Simulation summary

Q: What does rSCAN give for the (010) face of Al₂AsGaSb₂ (space group Cm) (6.4 Å film)?
A: The calculated E_g^dir is 0.682 eV.

Task: estimate the r2SCAN+D3(BJ)-ATM result for the (101̄1) face of Be₂MgN₂ (space group P3̄m1) (11.4 Å film).
Answer: calculated E_g^dir 3.192 eV

Task: estimate the r2SCAN+D3(BJ) result for a sheet of InSe3 (space group P1) (2 layers).
Answer: calculated E_g^dir 0.928 eV

Task: estimate the HSE12 result for the (010) face of BaITe (space group Immm) (6.5 Å film).
Answer: calculated E_g^dir 3.082 eV

Q: What does DFT (LDA) give for the (010) face of IrSiTe (space group P2₁/c) (9.4 Å film) (remark: doubtful: the gap is so narrow that the bands may be crossed or inverted)?
A: The calculated E_g^dir is 0.166 eV.

Q: What does DFT-HSE06 give for the (112̄0) face of BiKSe₂ (space group R3m) (4.2 Å film)?
A: The calculated E_g^dir is 2.937 eV.
In the lab, bulk BiKSe2 (alloy, Fm-3m) shows a band gap of 0.84 eV (diffuse reflectance).

Task: estimate the GW (G0W0 from r2SCAN) result for magnesium metagermanate ilmenite.
Answer: calculated E_g^dir 6.868 eV
Experiment gives MgGeO3 (Pbca) an optical gap of 5.68 eV (polycrystal, 295 K, diffuse reflectance).

Q: What does PBE0@PBE give for the (10-10) surface of wurtzite CdTe (space group P63mc) (4.0 Å film)?
A: The calculated E_g^dir is 3.155 eV.
When CdTe (P63mc) is measured, the band gap is 1.47 eV (film, UV-Vis absorption).